Computed values

Mo$_{2}$MnMgO$_{8}$ (space group P2), biaxial ε$_{∥}$ = +0.5%, (010) plane by r2SCAN meta-GGA => mean atomic volume 11 Å³/atom
BiNiPd$_{6}$ (space group P4/mmm), uniaxial [001] strain of -2% by DFT-LDA => mean atomic volume 15 Å³/atom
PrKS$_{2}$ (space group R-3m), biaxial ε$_{∥}$ = -1.6%, (0001) plane by SevenNet-l3i5 (machine-learned potential) => mean atomic volume 28 Å³/atom [experimental value: unstrained PrKS2 (R-3m): volume 27.77 Å³/atom (302 K, diffraction)]
In$_{3}$AlRh$_{2}$Cu$_{2}$Fe$_{4}$Hf$_{4}$ (space group Fmm2), biaxial ε$_{∥}$ = -0.5%, (001) plane by DFT (PBEsol) => mean atomic volume 15 Å³/atom
SnMn$_{2}$Se$_{4}$ (space group I-42m) by PET-OMat-S (machine-learned potential) (remark: doubtful: it relaxed to a cell whose proportions differ from the given one's by over 8%) => mean atomic volume 29 Å³/atom
GaAl$_{5}$N$_{5}$As (space group P1), biaxial ε$_{∥}$ = +2.4%, (001) plane by HSE06 hybrid DFT => mean atomic volume 12 Å³/atom
Co$_{5}$Ta$_{3}$ (space group Cmmm), pressurized to 4 GPa by EAM (force field) (remark: doubtful: it relaxed to a cell whose proportions differ from the given one's by over 8%) => mean atomic volume 13 Å³/atom
LaLi5 (space group F-43m) by r2SCAN meta-GGA => mean atomic volume 24 Å³/atom
IrCs$_{2}$F$_{6}$ (space group Fm-3m) by r2SCAN meta-GGA => mean atomic volume 20 Å³/atom [experimental value: IrCs2F6 (P-3m1): volume 18.78 Å³/atom (296 K, diffraction)]
La3Si2C2 (space group I4/mmm) by DFT-LDA => mean atomic volume 20 Å³/atom
Ni3AuC (space group Pm-3m) by r2SCAN meta-GGA => mean atomic volume 11 Å³/atom
MgCa$_{2}$O$_{3}$ (space group Immm) by TM => mean atomic volume 12 Å³/atom
Rh$_{3}$Mn$_{2}$Ge (space group P-3m1), pressurized to 3 GPa by DFT (PBEsol) => mean atomic volume 13 Å³/atom
Hg$_{2}$Cd$_{2}$MgS$_{5}$ (space group R3m) by r2SCAN meta-GGA => mean atomic volume 25 Å³/atom
Mg$_{2}$GeSiO$_{6}$ (space group Cc), uniaxial [001] strain of -1.2% by DFT (PBEsol) => mean atomic volume 10 Å³/atom
Cd$_{3}$MgTe$_{4}$ (space group Pc) by PET-OMat-S (machine-learned potential) => mean atomic volume 36 Å³/atom
Ti2Pt3Ni3 (space group Pmmm) by DFT (PBEsol) => mean atomic volume 13 Å³/atom
Ti$_{3}$Si (space group Pmmn) by vdW-DF2 => mean atomic volume 16 Å³/atom
ZnMg$_{2}$CdS$_{4}$ (space group P3m1), P3m1 chemical order, 20% hetero-pairs by DFT (PBEsol) => mean atomic volume 22 Å³/atom
InNa$_{5}$F$_{8}$ (space group I-4) by r2SCAN meta-GGA => mean atomic volume 11 Å³/atom
C$_{6}$H$_{8}$N$_{2}$Se$_{2}$ (space group P2$_{1}$/c) by r2SCAN+D3(BJ) => mean atomic volume 11 Å³/atom
Sn4Ge2Se3Te3 (space group P2/m), at 1 GPa by r2SCAN meta-GGA => mean atomic volume 27 Å³/atom
Na$_{3}$Ca$_{3}$Sb$_{2}$Bi (space group P-62m) by SCAN+rVV10 => mean atomic volume 29 Å³/atom
AlZr$_{3}$N (space group Cmcm), uniaxial [010] strain of +2% by r2SCAN+rVV10 => mean atomic volume 18 Å³/atom
Co$_{2}$As (space group I4/mmm) by HSE06 hybrid DFT => mean atomic volume 12 Å³/atom [experimental value: Co2As (P-62m): volume 12.40 Å³/atom (diffraction)]
tetra-auricupride (CuAu) by r2SCAN meta-GGA => mean atomic volume 15 Å³/atom [experimental value: volume 14.39 Å³/atom (diffraction)]
SnCu$_{8}$Ca$_{4}$GeAs$_{6}$ (space group I-42m) by HSE03 => mean atomic volume 18 Å³/atom
SiS$_{2}$ (space group P4$_{2}$/nmc) by rVV10 => mean atomic volume 21 Å³/atom [experimental value: SiS2 (I-42d): volume 21.34 Å³/atom (diffraction)]
Cu$_{4}$Ag$_{3}$Ni (space group P2/m) by EAM (force field) => mean atomic volume 14 Å³/atom
PbHg3S2Se2 (space group Fmm2) by DFT (PBEsol) => mean atomic volume 29 Å³/atom
Cu$_{2}$NiTaTi (space group P4/nmm), biaxial ε$_{∥}$ = -2.4%, (110) plane by r2SCAN meta-GGA => mean atomic volume 13 Å³/atom
L12 Co$_{3}$Pt by r2SCAN meta-GGA => mean atomic volume 12 Å³/atom